orthorhombic hafnium tantalum niobium carbide HfTa2Nb2C5 (010) [No. 44], film 6.7 angstroms in thickness / r2SCAN / surface formation energy 1.63 J/m^2
MgLaAuAl [F-43m], (110) surface, 12.7 Å film / PET-OMat-S (machine-learned potential) / surface formation energy 0.70 J/m^2
fluorite-type CoSi2, Zn_Si center, 1 of 16 replaced / PBE / mean density of states in a window of roughly ±0.4 eV centred on EF 0.423 states/eV per atom
SnSi2Ge3 [P3m1], Sb substituting for Ge (next to 1 Ge and 3 Sn), 1 in 12 / LDA / substitutional energy 0.77 eV
cubic magnesium telluride MgTe [No. 216] / HSE06 / theoretical band gap 3.11 eV [lab value: band gap = 3.5 eV (quoted in the Experimental column of Table 1)]
wurtzite CdO, neutral V_Cd center, 36-atom supercell, O-rich conditions / r2SCAN / defect formation enthalpy ΔHf 3.12 eV
tetragonal strontium tin phosphide SrSnP [No. 129], neutral Sn_i center, supercell size: 24 atoms / PBE / mean density of states in a window of roughly ±0.4 eV centred on EF 0.233 states/eV per atom
Si3C [Imm2], (110) surface, 16.1 Å film / r2SCAN / mean density of states in a window of roughly ±0.2 eV centred on EF 0.155 states/eV per atom
tetragonal intermetallic PtCuAl4 [No. 123], neutral Pt_Cu center, supercell size: 24 atoms, reference: pure elements / PBE (remark: doubtful: it includes the strain energy of another functional's geometry) / defect formation enthalpy ΔHf -2.08 eV
ordered Hf0.4Zr0.6S2, As_S center (site 1 of 5) in a sheet, 10% As-doped / r2SCAN / E_vac − EF 6.35 eV
tetragonal ordered Hf0.5Zr0.5O2 [No. 115], F_O center (next to 2 Zr), 1 of 16 replaced / PBEsol (remark: doubtful: it includes the strain energy of another functional's geometry) / substitutional energy 1.81 eV
hcp Ag (11-20) [No. 194], film 5.9 angstroms in thickness / LDA / theoretical band gap 0.00 eV [lab value: bulk Ag (Fm-3m): band gap = 0 eV (a metal, no gap)]
monoclinic ordered HfTe1.5S1.5 [No. 6], free-standing 2D crystal, 2 layers thick / PBE+D3(BJ) / mean density of states in a window of roughly ±0.2 eV centred on EF 0.188 states/eV per atom
CrSi2-type TaGe2 (0001), film 6.8 angstroms in thickness / r2SCAN / mean density of states in a window of roughly ±0.2 eV centred on EF 0.882 states/eV per atom
trigonal ZrSiC2 [No. 156], neutral V_Si center (site 2 of 2), supercell size: 32 atoms, reference: pure elements / SevenNet-l3i5 (machine-learned potential) / defect formation enthalpy ΔHf 6.05 eV
beta-brass (CuZn) [No. 221], (110) facet, film 6.3 angstroms in thickness / LDA (remark: doubtful: it includes the strain energy of another functional's geometry) / surface formation energy 1.54 J/m^2
half-Heusler TiPtGe (110), film 4.2 angstroms in thickness / PBEsol / average nearest-neighbour interatomic distance 2.452 Å / slab thickness d between the centres of the outermost atoms 2.259 Å / shortest interatomic distance 2.392 Å
monoclinic SnPb5S4Se2 [No. 10] / r2SCAN / lattice constant a 6.029 Å / b 6.028 Å / lattice constant c 9.498 Å
LiAlO2 [P41212], (001) surface, 9.4 Å film / PBEsol / average nearest-neighbour interatomic distance 1.767 Å / slab thickness d between the centres of the outermost atoms 8.040 Å / shortest interatomic distance 1.671 Å
rhombohedral graphite (C) [R-3m], sheet, 2 layers / r²SCAN+rVV10 (remark: doubtful) / E_vac − EF 4.32 eV [lab value: C (graphene, P63/mmc): work function = 4.6 eV (monolayer)]
rock-salt BaS [Fm-3m], P substituting for S, 1 in 16 / PET-OMat-S (machine-learned potential) / substitutional energy 2.94 eV
AuCu2Sn [Cmcm], (001) surface, 8.8 Å film / PBE+D3(BJ) / E_vac − EF 4.38 eV
trigonal ordered CdS0.5Te0.5 [No. 156], Sb_S center, +3% biaxial strain in the (0001) plane (indexed on the ordered cell), 16.7% Sb doping / r2SCAN (remark: doubtful) / total magnetic moment per cell 1 μB
monoclinic TlGeF3 [No. 11] / rev-vdW-DF2 / average layer-to-layer distance 6.968 Å
tetragonal palladium silicide Pd2Si [No. 139], neutral Si_i center, 24-atom supercell at +1.5% (001) epitaxial strain / rev-vdW-DF2 / mean density of states in a window of roughly ±0.4 eV centred on EF 0.464 states/eV per atom
Li2Fe2PAs [P4mm], neutral As vacancy, 24-atom cell, from the pure elements / PBEsol (remark: doubtful) / defect formation enthalpy ΔHf 3.29 eV
orthorhombic NiGe (010) [No. 62], film 6.9 angstroms in thickness / LDA (remark: doubtful: it includes the strain energy of another functional's geometry) / surface formation energy 1.82 J/m^2
rhombohedral ordered Sn0.5Ge0.25Si0.25 [No. 160], neutral Sn_Si center, supercell size: 28 atoms / PBEsol / mean outward NN displacement Δr around the defect 0.164 Å / largest host-atom relaxation distance 0.169 Å
monoclinic tantalum niobium oxide TaNbO5 [No. 11] / r2SCAN / theoretical lowest direct bandgap 3.187 eV
monoclinic ordered Zr0.5Ti0.5Si [No. 11] / PBEsol / volume 16.0 Å^3/atom
W2MoS3Se3 [Cm], sheet, 1 layer / vdW-DF2 / E_f -0.63 eV per atom
zinc telluride ZnTe, neutral V_Zn center, 32-atom supercell, Zn-rich conditions / PET-OMat-S (machine-learned potential) / defect formation enthalpy ΔHf 2.16 eV